First-principles data

PBEsol gives La2IrRhAu in Pm, no. 6 a polycrystalline shear wave velocity of 1.432 km/s and a θD from elastic constants of 170.7 K. r2SCAN gives Ga-site Ge (site 2 of 5) in In3Ga5P7As in Cm, no. 8 (1 of 10 replaced) (remark: doubtful: the moment doesn't fit the electron count, so bands are partly filled on this k-mesh) a net μ_spin per cell of 0.556 Bohr magnetons and a maximum local spin moment of 0.090 Bohr magnetons. r2SCAN predicts that Nb4N5 in I4/m, no. 87 has an a-axis lattice constant of 6.883 Å and a unit-cell parameter c of 4.278 Å. Experimentally, it has a = 6.853, c = 4.27 Å (powder). HISS gives W2SnS5Te in Cm, no. 8 a calculated lowest direct band-gap energy E_dir of 1.288 eV. r2SCAN gives a neutral Cl interstitial in CsRbK2Cl4 in P2/m (32-atom cell, from the pure elements) a formation energy E_f of 0.92 eV. vdW-DF3-opt2 gives Nb5Ge2Sb in I4/mcm, no. 140 a density of states within about 0.4 eV of the Fermi energy of 0.589 states/eV per atom. optB88-vdW predicts that the (110) HfZrRuRh surface in F-43m, no. 216 (4.6 Å thick layer) has a work function φ of 4.32 eV. PBEsol gives the (101) Rb2ZrCl4Br2 surface in I4/m, no. 87 (6.0 Å thick layer) an ionisation energy of 6.76 eV. MACE-MPA-0 (machine-learned potential) predicts that RhWO5 in Pmma, no. 51 has a bulk modulus B of 234 GPa. mBEEF gives a (100) film of HfNb2Si2 (about 10 Å thick (on the ordered crystal's own axes), with Zr for the outermost Nb) a work function φ of 3.69 eV. HSE06 predicts that NbNiB2 in Pnma (remark: doubtful: it includes the strain energy of another functional's geometry) has an E_f of -0.69 eV/atom. PET-MAD-S 1.6 (machine-learned potential) predicts that Zr4TaS10 in C2/m, no. 12 (remark: doubtful: it includes the strain energy of another functional's geometry) has an E_f of -1.70 eV/atom.